{"compound": "cadmium titanate", "space_group": "R3c, rhombohedral", "method": "HSE06", "V/N [Å3/atom]": 11, "measured": "CdTiO3 (Pna21): volume = 11.03 Å³/atom (diffraction)"}
{"compound": "PtRh2Ti4", "space_group": "R-3m, rhombohedral", "method": "LDA", "computed electronic band gap [eV]": 0.0}
{"compound": "As2Ga3InN2", "space_group": "P-4m2, tetragonal", "method": "r2SCAN", "V/N [Å3/atom]": 17}
{"compound": "TiTcPdAl", "space_group": "F-43m", "method": "HSE06", "remark": "doubtful: it includes the strain energy of another functional's geometry", "ΔHf [eV atom⁻¹]": -0.8}
{"compound": "CsRhS2", "space_group": "R-3m, rhombohedral", "method": "r²SCAN+rVV10", "effective mass of electrons [m₀]": 0.42}
{"compound": "LuNb2O8Y", "space_group": "P-1, triclinic", "system": "2/2 superlattice", "method": "r2SCAN", "computed electronic band gap [eV]": 4.1}
{"compound": "Al2As2InN", "space_group": "P3m1, trigonal", "method": "PET-MAD-S 1.6 (machine-learned potential)", "B0 [GPa]": 82}
{"compound": "Ge3MoSiW", "space_group": "Amm2, orthorhombic", "system": "1/1 superlattice", "method": "PET-MAD-S 1.6 (machine-learned potential)", "G_VRH [GPa]": 142.9, "E_Hill [GPa]": 336.0, "maximum phonon frequency at Γ (simulation cell) [1/cm]": 330.8, "Poisson's ratio (Voigt–Reuss–Hill average)": 0.175, "speed of sound (longitudinal, polycrystalline) [km/s]": 6.029, "aggregate shear-wave velocity VS [km/s]": 3.784}
{"compound": "MnP-type PdGe", "space_group": "Pnma", "method": "r2SCAN", "V/N [Å3/atom]": 16, "measured": "volume = 15.75 Å³/atom (diffraction)"}
{"compound": "AlSiP", "space_group": "P3m1", "method": "PBEsol", "ΔHf [eV atom⁻¹]": -0.3}
{"compound": "Ga2SSeTe", "space_group": "Cc, monoclinic", "method": "r2SCAN", "orientationally averaged effective hole mass (harmonic average) [m₀]": 0.500}
{"compound": "AsGeMgSb", "space_group": "I212121, orthorhombic", "system": "3/3 superlattice", "method": "HSE06", "orientationally averaged effective hole mass (harmonic average) [m₀]": 0.187}
{"compound": "Co2GaGe", "space_group": "Fm-3m, cubic", "method": "PBEsol+SOC", "electronic density of states near the Fermi level (within about 0.4 eV) [states/eV per atom]": 0.544, "largest local magnetic moment (spin contribution) [μ_B]": 0.614, "largest absolute orbital contribution to an atom's magnetic moment [μ_B]": 0.026}
{"compound": "Ba2CoMg4Pt", "space_group": "Amm2, orthorhombic", "system": "1/1 superlattice", "method": "PBEsol", "electronic density of states near the Fermi level (within about 0.4 eV) [states/eV per atom]": 0.789, "spin polarization ratio near the Fermi energy [%]": -14.05, "largest local magnetic moment (spin contribution) [μ_B]": 0.396}
{"compound": "Heusler Co2MnSi", "space_group": "Fm-3m, cubic", "method": "PBEsol", "ΔHf [eV atom⁻¹]": -0.5, "measured": "formation enthalpy = -169.6 kJ/mol, or -0.4394 eV/atom (powder, 298 K, high-temperature direct synthesis calorimetry)"}
{"compound": "ReWTe4", "space_group": "P-6m2", "system": "1 + 1 superlattice", "method": "TASK", "electronic density of states near the Fermi level (within about 0.4 eV) [states/eV per atom]": 0.233, "spin polarization ratio near the Fermi energy [%]": 73.77, "largest local magnetic moment (spin contribution) [μ_B]": 1.187}
{"compound": "ordered HfTe0.5Se0.5", "space_group": "Pmc21, orthorhombic", "method": "HSE06", "computed electronic band gap [eV]": 0.0}
{"compound": "B2 PtAl", "space_group": "Pm-3m", "method": "PET-MAD-S 1.6 (machine-learned potential)", "V/N [Å3/atom]": 15}
{"compound": "TaWAs2", "space_group": "Pmc21", "system": "1 + 1 superlattice", "method": "rSCAN", "electronic density of states near the Fermi level (within about 0.4 eV) [states/eV per atom]": 0.378}
{"compound": "CrB-type YSi", "space_group": "Cmcm", "method": "PBEsol", "computed electronic band gap [eV]": 0.0, "measured": "band gap = 0 eV (metallic, no gap)"}
{"compound": "Hf2HgN", "space_group": "P63/mmc, hexagonal", "method": "HSE12+SOC", "computed electronic band gap [eV]": 0.0}
{"compound": "AuNiPtZn", "space_group": "P4/mmm, tetragonal", "system": "1/1 superlattice", "method": "rSCAN", "electronic density of states near the Fermi level (within about 0.4 eV) [states/eV per atom]": 0.686, "spin polarization ratio near the Fermi energy [%]": -48.35, "largest local magnetic moment (spin contribution) [μ_B]": 0.567}
{"compound": "MgOSc2", "space_group": "R-3m, rhombohedral", "method": "SevenNet-l3i5 (machine-learned potential)", "V/N [Å3/atom]": 17}
{"compound": "LuNiAl2", "space_group": "Cmcm", "method": "MACE-MPA-0 (machine-learned potential)", "ΔHf [eV atom⁻¹]": -0.7}